DFT results

* AgInS2 (silver indium disulfide) [R-3m]: r2SCAN elastic stiffness coefficient c44 9.14 GPa, Poisson's ratio (Hill) 0.378, polycrystalline longitudinal sound velocity 4.161 km/s, speed of sound (shear waves, polycrystal) 1.840 km/s, Debye temperature derived from elastic moduli 228.0 K; vs experiment: AgInS2 (chalcopyrite, I-42d): Debye temperature = 201 K
* ordered SrYCuSe0.5S0.5Te2 [Amm2]: r2SCAN hole effective mass (harmonic mean over directions) 0.389 m_0
* ScInAl2Sb4 [P3m1], 2/2 SL: PBEsol DOS within ~0.4 eV of E_F 0.365 states/eV per atom
* ZrTaV2Ge2 [P4mm]: r2SCAN-L DOS within ~0.4 eV of E_F 0.481 states/eV per atom
* L21 MnCo2Al: RPA@PBEsol (remark: doubtful: it includes the strain energy of another functional's geometry) E_f -0.3 eV/atom; vs experiment: MnCo2Al (alloy, Pm-3m): formation enthalpy = -110.4 kJ/mol (298 K, high-temperature direct synthesis calorimetry)
* BaScN3 [Pm-3m]: PBEsol E_f 0.0 eV/atom
* BaSrCa4SeTe5 [Cm], 1/1 SL: PBEsol (remark: doubtful) CBM effective mass 0.34 m_0
* Zr4CoIr [I422]: r2SCAN volume 19 A^3/atom
* BaSiGe [P2/m], 1/1 SL: MS2 (remark: doubtful: it includes the strain energy of another functional's geometry) E_f -0.4 eV/atom
* W4B3C3 [C2/m], 2/2 SL: PET-OMat-S (machine-learned potential) E_f 0.3 eV/atom
* SrMgNiPdSi2 [P2/c], 2 + 2 superlattice: SevenNet-0 (machine-learned potential) bulk modulus 78 GPa
* rutile germanium oxide: HSE06 (remark: doubtful: it includes the strain energy of another functional's geometry) E_f -1.7 eV/atom; vs experiment: formation enthalpy = -580.1 kJ/mol (298.15 K)
* ScSb (scandium monoantimonide) [P63/mmc]: vdW-DF-cx DOS within ~0.4 eV of E_F 0.248 states/eV per atom
* TaPtSe3Te [P3m1]: optB88-vdW computed energy band gap 0.0 eV
* ordered PbHf0.5Zr0.5O3 [Amm2], 2/2 SL: LAK CBM effective mass 0.35 m_0
* LiCoIrSi [P3m1], 3 + 3 superlattice: SevenNet-0 (machine-learned potential) Hill shear modulus 53.60 GPa, Young's modulus (Voigt–Reuss–Hill average) 147.4 GPa, Poisson's ratio (Hill) 0.375, polycrystalline longitudinal sound velocity 5.109 km/s, speed of sound (shear waves, polycrystal) 2.284 km/s, Debye temperature derived from elastic moduli 339.2 K
* ordered NiPdGe0.5Si0.5 [P4mm], 1/1 SL: r2SCAN DOS within ~0.4 eV of E_F 0.454 states/eV per atom
* ScInO3 [R3c]: mBJ CBM effective mass 0.49 m_0
* VSe2H, two-dimensional crystal, bilayer, 180° twist, Se on top of H: r2SCAN VBM depth below vacuum 5.8 eV
* GeS2 (germanium disulphide) [I-42d]: r2SCAN E_f -0.4 eV/atom; vs experiment: GeS2 (phase not stated): formation enthalpy = -125.4 kJ/mol (298 K)
* BaAuSi [P-6m2]: WC DOS within ~0.4 eV of E_F 0.692 states/eV per atom
* SrSe2Te [P-421m]: MACE-MPA-0 (machine-learned potential) E_f -1.0 eV/atom
* InGaNAs [P3m1]: PBEsol volume 19 A^3/atom
* ordered Ag2In0.5Ga0.5 [Amm2], 1/1 SL: PBEsol DOS within ~0.4 eV of E_F 0.278 states/eV per atom, Γ-point frequency of the computational cell's topmost phonon branch 175.2 cm^-1